{"formula": "Ge6S2Te3Se", "sg": "Cm", "xc": "r2SCAN meta-GGA", "remark": "doubtful: it relaxed to a cell whose proportions differ from the given one's by over 8%", "calculated minimum direct band gap [eV]": 0.900}
{"formula": "Cu2SnS3", "sg": "Imm2", "xc": "HSE06 hybrid DFT", "calculated VBM–CBM gap [eV]": 0.6}
{"formula": "YAu2Zn3", "sg": "P6/mmm", "xc": "HISS", "electronic density of states near the Fermi level (within about 0.2 eV) [states/eV per atom]": 0.284}
{"formula": "MgHfO3", "sg": "R32", "xc": "mBJ", "CBM effective mass [m0]": 1.50}
{"formula": "MnCoNi2Te8", "sg": "C2/m", "xc": "rVV10", "remark": "not the ground state", "V/N [Å3/atom]": 25}
{"formula": "CaLaSi2", "sg": "Amm2", "xc": "DFT (PBEsol)", "remark": "without LO-TO splitting", "highest-frequency Γ mode without LO–TO splitting [1/cm]": 349}
{"formula": "HfTiIr2Ag2Ga2", "sg": "P-4m2", "xc": "r2SCAN+SOC", "remark": "doubtful: it includes the strain energy of another functional's geometry", "ΔHf [eV per atom]": -0.4}
{"formula": "In2SbPS6", "sg": "Pmn2_1", "xc": "r2SCAN meta-GGA", "calculated minimum direct band gap [eV]": 1.155}
{"formula": "Hf2ZrTiN4", "sg": "Pmmm", "xc": "SevenNet-l3i5 (machine-learned potential)", "shear modulus (VRH average) [GPa]": 124.4, "E_VRH [GPa]": 321.3, "ν (Hill average)": 0.291, "longitudinal acoustic velocity (polycrystalline average) [km/s]": 6.471, "isotropic aggregate VS [km/s]": 3.510, "θD from the mean sound velocity [K]": 518.9}
{"formula": "Fe2NiPb", "sg": "F-43m", "xc": "HSE06 hybrid DFT", "ΔHf [eV per atom]": 0.2}
{"formula": "MgSiO3 post-perovskite", "xc": "r2SCAN meta-GGA", "V/N [Å3/atom]": 8, "experiment": "MgSiO3 (Pbca): volume = 10.42 Å³/atom (diffraction)"}
{"formula": "BaTiP2S8", "sg": "P-3", "case": "(0001) in-plane biaxial strain of +4.5%", "xc": "DFT (PBEsol)", "V/N [Å3/atom]": 22}
{"formula": "TbRu2B2", "sg": "I4/mmm", "case": "-1.5% axial strain in the [110] direction", "xc": "HSE06 hybrid DFT", "net magnetic moment μ [μB per atom]": 1.2}
{"formula": "Sn2TiS6", "sg": "C2/m", "xc": "rev-vdW-DF2", "calculated VBM–CBM gap [eV]": 0.0}
{"formula": "SnTiSi2O7", "sg": "C2", "xc": "r2SCAN meta-GGA", "harmonic mean of the directional hole effective masses [m0]": 2.031}
{"formula": "Cd2Hg2ZnTe5", "sg": "Cm", "xc": "r2SCAN meta-GGA", "lowest zone-center optical phonon frequency (negative if imaginary) [1/cm]": 20.74}
{"formula": "GeTe2", "sg": "I4/mcm", "xc": "optB86b-vdW", "remark": "doubtful", "electronic density of states near the Fermi level (within about 0.4 eV) [states/eV per atom]": 0.293}
{"formula": "SrMgAgAl2", "sg": "Imm2", "xc": "r2SCAN meta-GGA", "V/N [Å3/atom]": 23}
{"formula": "BaPdZn2Si", "sg": "I4mm", "case": "strained +3% in shear between [110] and [001]", "xc": "rVV10", "electronic density of states near the Fermi level (within about 0.2 eV) [states/eV per atom]": 0.467, "ΔE vs. the undeformed cell [meV atom⁻¹]": 1.854, "shear stress [GPa]": 0.925}
{"formula": "PdNiGe", "sg": "P4/nmm", "case": "+1% axial strain in the [001] direction", "xc": "rev-vdW-DF2", "electronic density of states near the Fermi level (within about 0.2 eV) [states/eV per atom]": 0.190, "ΔE vs. the undeformed cell [meV atom⁻¹]": 0.789, "σ_uniaxial (tensile > 0) [GPa]": 1.798}
{"formula": "HgBe2ZnS2Se2", "sg": "Cmm2", "xc": "r2SCAN meta-GGA", "harmonic mean of the directional hole effective masses [m0]": 0.368, "maximum phonon frequency at Γ (simulation cell) [1/cm]": 511.2, "formation energy referenced to the Cmm2 phases of HgZn3S2Se2 and HgBe3S2Se2 [meV atom⁻¹]": 1.321}
{"formula": "fluorite-type CoSi2", "case": "(111) in-plane biaxial strain of +2%", "xc": "r2SCAN meta-GGA", "resistivity ρ at 300 K [μΩ cm]": 10, "experiment": "unstrained CoSi2 (fluorite, Fm-3m): resistivity = 15 μΩ cm (298 K, approximate)"}
{"formula": "2H-MoTe2", "sg": "P63/mmc", "xc": "rVV10", "remark": "doubtful", "lattice thermal conductivity κL along c at 300 K [W/(m·K)]": 2.571, "experiment": "thermal conductivity = 2.5 W/(m K) (single crystal, along c, 300 K, TDTR)"}
{"formula": "FrRbTiCl6", "sg": "F-43m", "xc": "DFT (PBEsol)", "V/N [Å3/atom]": 29}
{"formula": "Cs2NaInH6", "sg": "Fm-3m", "case": "at 3 GPa", "xc": "TPSSh", "calculated VBM–CBM gap [eV]": 2.5}
{"formula": "Ta3NiPt", "sg": "Fmm2", "xc": "r2SCAN meta-GGA", "V/N [Å3/atom]": 16}
{"formula": "2H-ScCuO2", "sg": "P6_3/mmc", "case": "+1% axial strain in the [0001] direction", "xc": "DFT (PBEsol)", "V/N [Å3/atom]": 13, "experiment": "unstrained ScCuO2 (P63/mmc): volume = 12.79 Å³/atom (250 K, diffraction)"}
{"formula": "BeZn3S4", "sg": "P-4m2", "xc": "TASK", "harmonic mean of the directional hole effective masses [m0]": 0.485}
{"formula": "1T-SiTe2", "case": "(0001) in-plane biaxial strain of -1.2%", "xc": "DFT-LDA", "lowest zone-center optical phonon frequency (negative if imaginary) [1/cm]": 85.16}
{"formula": "In3AlP3Sb", "sg": "R3m", "xc": "PET-OMAD-S (machine-learned potential)", "ΔHf [eV per atom]": -0.2}
{"formula": "wurtzite BeS", "xc": "DFT (PBEsol)", "V/N [Å3/atom]": 14}
{"formula": "ordered In0.5Ga0.5Se", "sg": "P3m1", "xc": "PET-OMat-S+D3(BJ) (machine-learned potential)", "lowest zone-center optical phonon frequency (negative if imaginary) [1/cm]": 20.43}